[hybrid DFT (HSE06)] BeZn3Se4 (P-43m), S substituting for Se, 1 in 16: calculated largest energy gap near the Fermi level = 2.959 eV, calculated electronic gap between occupied and empty levels = 2.959 eV
[MACE-MPA-0 (machine-learned potential)] zinc blende manganese(II) telluride: GH = 11.73 GPa, aggregate Young's modulus Y (VRH) = 31.86 GPa, C11 = 47.02 GPa, C12 = 32.64 GPa, C44 = 16.28 GPa, Hill-averaged Poisson ratio = 0.358 [experiment: MnTe (F-43m): Young's modulus = 34 GPa (film, nanoindentation on the), C11 = 50 GPa (film, Brillouin light scattering), C12 = 31 GPa (film, Brillouin light scattering), C44 = 14.7 GPa (film, Brillouin light scattering)]
[r2SCAN+D3(BJ)] Ga2Te2S3 (C2/m): me* = 0.37 m_e
[DFT (r2SCAN)] Ti4Nb4Si5Ge3 (Pm), silicon-site arsenic (site 3 of 5), 1 in 10: substitutional energy = 0.06 eV
[DFT-PBEsol] Al5Sb3Te3 (Pmm2), neutral antisite tellurium on the antimony sublattice (site 2 of 2), 44-atom cell: calculated largest energy gap near the Fermi level = 0.714 eV, calculated electronic gap between occupied and empty levels = 0.000 eV
[hybrid DFT (HSE06)] (010)-oriented Ga2AlAsTe3 surface (Cm), 6.1 Å film: calculated lowest direct bandgap = 0.655 eV
[hybrid DFT (HSE06)] Ca3V2O8 (C2/m), Te substituting for Ca (site 2 of 2), 1 in 12 (remark: doubtful: two programs disagree under PBEsol): maximum local spin moment = 0.395 μ_B
[hybrid DFT (HSE06)] ZrAuGe2 (P4/nmm), (100) surface, 13.6 Å film: electron work function = 4.54 eV
[rVV10] Hf4SSe6Te (P3m1), neutral selenium vacancy defect (site 1 of 6), 36-atom cell, from the pure elements: defect formation energy = 3.44 eV
[DFT (r2SCAN)] intermetallic Zr5TaCoGa2 (Cm), close pair: shortest Ta–Ta distance = 2.990 Å
[MACE-MPA-0 (machine-learned potential)] HfNb2C3 (P-3m1), (10-10) surface, 8.3 Å film: surface energy = 3.11 J/m²
[r2SCAN+rVV10] langasite-type Sr3Fe3Si2SbO14, iron-site manganese, 1 in 6 (remark: not the ground state): substitutional energy = -0.89 eV
[DFT (r2SCAN)] Ra2YMoO6 (radium yttrium molybdenum oxide) (Fm-3m), (110)-oriented surface, 6.0 Å film: mean nearest-neighbour (NN) spacing = 2.104 Å, z_max − z_min of the slab's atomic positions = 5.121 Å, minimum interatomic distance = 1.773 Å
[HSE12] (100)-oriented InAlAsSb surface (Pmn2_1), 19.5 Å film: calculated lowest direct bandgap = 1.765 eV
[DFT-PBEsol] intermetallic LaNi2Ga, film, in (10-10) orientation,, about 11 Å thick (on the ordered crystal's own axes), with Lu for the outermost La: electron work function = 3.96 eV
[DFT (r2SCAN)] intermetallic Au2Ag (I4_1/amd), neutral interstitial gold, 24-atom cell: electronic DOS in a window of about ±0.4 eV centered on the Fermi energy = 0.262 states/eV per atom